Calculated properties

When orthorhombic YTaN2O (Fmmm, orthorhombic) is calculated with DD-r²SCANH, the calculated VBM–CBM gap is 1.67 eV. As measured, YTaN2O (alloy, Pnma) has a band gap of 2.1 eV (diffuse reflectance).